In1 Sb1 Se2 (C2/c, no. 15) / r²SCAN / volume: 27.6 Å³/atom
Ba1 Mg2 O7 Si2 (C2/c, no. 15), +3% biaxial strain in the (001) plane / r²SCAN / volume: 13.7 Å³/atom [experimental value: unstrained Ba1 Mg2 O7 Si2 (C2/c): volume = 13.19 Å³/atom (diffraction)]
ordered In₀.₇₅Ga₀.₂₅As₀.₇₅Sb₀.₂₅ (Cm, no. 8) / LDA / volume: 27.4 Å³/atom
Cu1 Ge4 Se3 Te2 (I4mm, no. 107), at 3 GPa / PET-OMat-S (machine-learned potential) / volume: 22.4 Å³/atom
Hf1 S1 (P6₃/mmc, no. 194) / GGA-PBEsol / volume: 16.5 Å³/atom
PtAg3 (Pm-3m) / optB86b-vdW / volume: 16.5 Å³/atom
Fe2 Hf2 Zn1 (Immm, no. 71) / SevenNet-l3i5 (machine-learned potential) / volume: 15.7 Å³/atom
Hf1 O9 Sr3 Ta2 (P-3m1, no. 164) / HSE / volume: 13.3 Å³/atom
β-CoAl / M06-SX / volume: 11.0 Å³/atom
Hg2 Mg1 Pb1 Te4 (I-42m, no. 121) / LDA / volume: 35.9 Å³/atom
Al1 Ge1 Pt2 Sr1 (P4/nmm, no. 129) / r2SCAN+SOC / volume: 19.6 Å³/atom
Ru3 Si2 Y1 (P6/mmm, no. 191), +1% biaxial strain in the (10-10) plane / r²SCAN / volume: 16.1 Å³/atom
MoSi2-type Zr₂Pd (I4/mmm, no. 139) / vdW-DF2 / volume: 21.5 Å³/atom [experimental value: volume = 19.87 Å³/atom (diffraction)]
Cu2 Se4 Si1 (I-42m, no. 121), +2.4% biaxial strain in the (110) plane / GGA-PBEsol / volume: 21.6 Å³/atom
CuNiPt2 (P-1) / PET-OMat-S (machine-learned potential) / volume: 13.6 Å³/atom
Ga1 Pd1 Sr1 (P-62m, no. 189) / AM05 / volume: 21.6 Å³/atom